DFT-r2SCAN run on Sr5Si3H (I4/mcm, No. 140) finished: magnetisation = 0.044 T, spin polarisation at Fermi level = -72 %
DFT-r2SCAN run on V4FeRu5 (P4/mmm, No. 123) finished: magnetisation = 0.19 T, spin polarisation at Fermi level = -65 %
r2SCAN+U run on Fe6OF11 (Cm, No. 8) finished: magnetisation = 0.054 T
DFT-r2SCAN run on MnNi6Al (P4/mmm, No. 123) finished: magnetisation = 0.85 T, spin polarisation at Fermi level = -22 % [experiment: Mn0.5Al0.5Ni3 (alloy, Pm-3m): saturation moment per atom = 0.465 μB (Spontaneous magnetisation extrapolated to 0 K)]
DFT-r2SCAN run on Ni3Ir (Imm2, No. 44) finished: magnetisation = 0.65 T, spin polarisation at Fermi level = -59 %
DFT-r2SCAN run on NiTi3Te6 (R-3, No. 148) finished: magnetisation = 0.007 T, spin polarisation at Fermi level = 52 %
DFT-r2SCAN run on Zr2IrAl3 (P6_3/mmc, No. 194) finished: magnetisation = 0.16 T, spin polarisation at Fermi level = 31 %
DFT-r2SCAN run on NaCu2PdCl6 (R-3) finished: magnetisation = 0.052 T, spin polarisation at Fermi level = 100 %
DFT-r2SCAN run on NiPd2Zn (I4/mmm, No. 139) finished: magnetisation = 0.23 T, spin polarisation at Fermi level = -75 %
DFT-r2SCAN run on V3CrRh (C2/m) finished: magnetisation = 0.11 T, spin polarisation at Fermi level = -2 %
r2SCAN+U run on Cd2FeNpO6 (P-1, No. 2) finished: magnetisation = 0.45 T
r2SCAN+U+rVV10 run on NaFe3Cl12 (R3c, No. 161) finished: magnetisation = 0.33 T, spin polarisation at Fermi level = 100 %
DFT-r2SCAN run on La5SnGe2 (I4/mcm, No. 140) finished: magnetisation = 0.13 T, spin polarisation at Fermi level = 61 %
DFT-r2SCAN run on La5Zn2Sn (I4/mcm, No. 140) finished: magnetisation = 0.041 T, spin polarisation at Fermi level = 2 %
DFT-r2SCAN run on Y9Al3O2 (P-3m1, No. 164) finished: magnetisation = 0.10 T, spin polarisation at Fermi level = 15 %
DFT-r2SCAN run on Eu5(BO3)3F (Pnma, No. 62) finished: magnetisation = 1.66 T
r2SCAN+rVV10 run on Rb3Ac2PuSe6 (C2/m, No. 12) finished: magnetisation = 0.14 T
r2SCAN+rVV10 run on SrLaBi (I4/mmm, No. 139) finished: magnetisation = 0.070 T, spin polarisation at Fermi level = 26 %
DFT-r2SCAN run on SrCa2LaRu (P4/mmm, No. 123) finished: magnetisation = 0.046 T, spin polarisation at Fermi level = -5 %
DFT-r2SCAN run on Na3Mg2TcO6 (C2/m) finished: magnetisation = 0.18 T
r2SCAN+rVV10 run on C4H16Br3CeO4 (P-1, No. 2) finished: magnetisation = 0.035 T
DFT-r2SCAN run on Y4In (I4/m, No. 87) finished: magnetisation = 0.14 T, spin polarisation at Fermi level = 18 %
r2SCAN+rVV10 run on CeHIBr (P-3m1, No. 164) finished: magnetisation = 0.11 T
r2SCAN+U run on Ba2Cu2FeO6 (R-3m) finished: magnetisation = 0.15 T, spin polarisation at Fermi level = 100 %